Simulation summary

formula, space group, case, theory, V/N [A^3/atom], experimental value
monoclinic Au3Rb3I8, "C2/c, no. 15", -, r2SCAN+rVV10, 38.9, -
triclinic CoLu8Ge3O20, "P1, no. 1", -, HSEsol, 13.2, -
trigonal Zr18Se35, "P3m1, no. 156", no spin, r2SCAN, 27.4, -
Ba3BiSbO8, R3m, no spin, r2SCANh, 17.9, -
In2SeS5, P1, -, r2SCAN+rVV10, 27.0, -
α-Rb2Te, Pnma, -, r2SCAN, 46.7, -
Cd3In2Se6, R3, -, r2SCAN+rVV10, 28.8, -
RuAsTe, P21/c, -, r2SCAN+rVV10, 19.7, -
trigonal In7Mg8BiSe16S4, "P3m1, no. 156", -, HSE06+D3, 24.1, -
hexagonal GaPt2Si2, "P63/mmc, no. 194", -, r2SCAN, 16.3, -
NdRuAsO, P4/nmm, -, r2SCAN, 17.5, -
stannite InZn2CuS4, -, -, r2SCAN+rVV10, 20.1, -
orthorhombic AlRh6Ti5, "Immm, no. 71", -, r2SCAN, 14.5, -
MoCd11As24, P2, -, r2SCAN+rVV10, 24.8, -
trirutile Fe2LiF6, "P42nm, no. 102", -, r2SCAN+U, 11.2, volume 11.34 Å³/atom (diffraction)
rhombohedral Al3Sc, "R-3m, no. 166", -, r2SCAN, 17.1, -
tetragonal Zr3Ba4O10, "I4/mmm, no. 139", -, r2SCAN+rVV10, 15.6, -
hexagonal NiZr6Te2, "P-62m, no. 189", -, r2SCAN, 21.3, -
cubic CO2, "Pa-3, no. 205", -, r2SCAN+rVV10, 13.4, "volume 14.82 Å³/atom (150 K, diffraction)"
cubic Ti, "Fm-3m, no. 225", no spin, r2SCAN, 17.4, Ti (P63/mmc): volume 17.64 Å³/atom (diffraction)
La3SiCl3, I4132, -, r2SCAN, 30.7, -
Sr3Zr2O7, I4/mmm, -, HSE06, 14.9, -
orthorhombic Pb4Au, "Ccce, no. 68", -, r2SCAN, 29.1, -
tetragonal Ti4CN3, "I4/mmm, no. 139", -, r2SCAN, 9.6, -